| crystal | symmetry | case | method | remark | result | measured |
|---|---|---|---|---|---|---|
| 4H-SnS2 | #186 | +4.5% biaxial (0001) strain at constant perpendicular cell length | GW (G0W0@PBE) | - | calculated direct band gap 1.826 eV | unstrained SnS2 (P-3m1): smallest direct gap = 2.88 eV (optical measurement) |
| Lu2S3 | #148 | - | PBEsol | - | lowest optical phonon frequency at Γ (imaginary shown as negative) 68.60 cm⁻¹; mean electronic dielectric constant ε∞ 6.359; orientationally averaged refractive index in the long-wavelength limit 2.522; double refraction (ne − no) -0.143 | - |
| RbKSe | #62 | - | MACE-MPA-0 (machine-learned potential) | - | Hill shear modulus 8.16 GPa; Hill-averaged Young's modulus 20.87 GPa; highest phonon frequency at q = 0 for the cell used in the calculation 140.5 cm⁻¹; ν (Hill average) 0.279; aggregate compressional wave velocity VP 2.950 km s⁻¹; S-wave velocity of the polycrystalline material 1.633 km s⁻¹ | - |
| NaGaSiO4 | I-4 | - | LDA | - | enthalpy of formation -2.6 eV/atom | - |
| IrPt2Zn | #123 | - | SCAN | - | enthalpy of formation -0.2 eV/atom | - |
| Al7P4Sb3 | R3m | - | BEEF-vdW | - | orientationally averaged effective hole mass (harmonic average) 0.293 m_e | - |
| thortveitite (Sc2Si2O7) | - | - | PBEsol | doubtful: two programs disagree under PBEsol | κl,avg (300 K) 8.681 W m⁻¹ K⁻¹; average lattice thermal conductivity of the isotopically pure crystal at 300 K 8.693 W m⁻¹ K⁻¹ | thermal conductivity = 9.3 W/(m K) (polycrystal, 295 K, steady-state thermoreflectance) |
| Mg2CdNd | #225 | - | r2SCAN | - | V/N 25 A^3/atom | - |
| TiMoPtNi | #47 | - | TM | - | DOS within ~0.2 eV of EF 0.776 states/eV per atom; Fermi-surface average of vF 3.820 10⁵ m/s | - |
| D019 Ni3Sn | - | +1.2% [1-100] uniaxial strain | MACE-MPA-0 (machine-learned potential) | - | lowest optical phonon frequency at Γ (imaginary shown as negative) 91.07 cm⁻¹ | - |
| Al2PAs | #26 | 6 GPa | PBEsol | - | calculated direct band gap 1.611 eV | - |
| Mg3Te2S | #9 | +0.75% (001) biaxial strain | PBEsol | - | E_strain 0.743 meV per atom; average in-plane stress (tensile positive) 0.540 GPa | - |
| PtPbAsO6 | #149 | - | PBEsol | - | V/N 13 A^3/atom | - |
| SrCuO2 | #63 | 5 GPa | PBEsol | - | lowest optical phonon frequency at Γ (imaginary shown as negative) 75.17 cm⁻¹ | - |
| SnTe3 | P4/mmm | - | HSE06 | - | calculated VBM–CBM gap 0.0 eV | - |
| ScGeSbTe4 | #160 | - | optB86b-vdW | - | DOS within ~0.2 eV of EF 0.121 states/eV per atom | - |
| TiIrCu2 | #123 | - | PBEsol | - | bulk resistivity at room temperature 28 μΩ·cm | - |
| MgScZr | #107 | - | PBEsol | - | enthalpy of formation 0.0 eV/atom | - |
| HfZrSnS6 | #8 | +2% (001) biaxial strain | rVV10 | - | calculated VBM–CBM gap 0.4 eV | - |
| K5LiO2Po | #123 | - | PBEsol | - | calculated direct band gap 1.034 eV | - |
| MoNAs | #12 | - | HSE06 | - | V/N 14 A^3/atom | - |
| MnRuSn4 | #97 | - | MS2 | - | DOS within ~0.4 eV of EF 0.486 states/eV per atom; spin polarisation of the electronic states near the Fermi level -21.75 %; largest single-site spin moment (m_max) 3.104 Bohr magnetons | - |
| ScGaAl2N4 | #156 | -1% [0001] uniaxial strain | r2SCAN | - | cell parameter a 3.224 Å; c-axis length 10.28 Å; density 4.033 g/cm³; avg. NN distance rNN 1.924 Å; d_min(Al–first shell) 1.888 Å; longest Al bond length in the first coordination shell 1.940 Å | - |
| α-PbO2-type SnO2 | #60 | [010]–[100] shear strain: +5.4% | r2SCAN | - | avg. NN distance rNN 2.027 Å; d_min(Sn–first shell) 2.015 Å; longest Sn bond length in the first coordination shell 2.156 Å | - |